DFT results

Q: What does r2SCAN give for PZT 50/50 (Pb2ZrTiO6) (P4/mmm)?
A: The E_f is -2.57 eV atom⁻¹.

Q: What does MACE-MPA-0 (machine-learned potential) give for MnFe2PtGe2 (P3m1)?
A: The lowest optical phonon frequency at Γ (imaginary shown as negative) is 44.36 cm⁻¹.

Q: What does PBEsol give for Pd3PtAl3Ge (R3) (+1.6% biaxial strain in the (0001) plane, other dimensions held)?
A: The mean nearest-neighbour distance is 2.578 Å, the minimum first-shell distance around Pd is 2.568 Å and the largest Pd–ligand distance in the first coordination shell is 3.065 Å.

Task: estimate the EAM (force field) result for CuAl3 (Cmmm).
Answer: bulk elastic modulus 160 GPa

Q: What does SevenNet-0 (machine-learned potential) give for zinc-blende gallium arsenide (F-43m) (+1% uniaxial strain along [110])?
A: The lowest optical phonon frequency at Γ (imaginary shown as negative) is 215.6 cm⁻¹.

As measured, GaN (P63mc) has a longitudinal speed of sound of 7.8 km/s (from the single-crystal elastic constants) and a transverse speed of sound of 4.44 km/s (from the single-crystal elastic constants). As measured, GaN (wurtzite, P63mc) has a Debye temperature of 600 K.
Task: estimate the WC result for rock-salt GaN (Fm-3m).
Answer: longitudinal sound velocity v_l (polycrystalline) 8.000 km s⁻¹, polycrystalline transverse sound velocity 4.811 km s⁻¹ and θ_D from the mean sound velocity 745.2 K

Task: estimate the r2SCAN result for In4P3As (Cm) (-1% biaxial strain in the (010) plane).
Answer: computed direct band gap 0.852 eV

Task: estimate the HSE06@PBE result for Y2GeSiO7 (Cm) (-1.5% biaxial strain in the (010) plane).
Answer: computed bandgap energy 6.21 eV

Q: What does PBE give for Ga4Se3Te3 (C2) (on the lattice of Sb4Se3Te3)?
A: The computed bandgap energy is 0.46 eV.

Task: estimate the r2SCAN result for In8P3As5 (Pm) (Pm order with 46% unlike pairs).
Answer: E_f -0.38 eV atom⁻¹

Task: estimate the PBE+U result for TlFeGeO4 (P213).
Answer: maximum atom-resolved spin moment 4.240 Bohr magnetons

Task: estimate the PBEsol result for Hf2TiNbN4 (Pmmm) (+2% biaxial strain in the (100) plane, other dimensions held).
Answer: electronic density of states near the Fermi level (within about 0.2 eV) 0.408 states/eV per atom, total energy per atom referenced to zero strain 17.28 meV per atom and mean in-plane stress (negative in compression) 12.79 GPa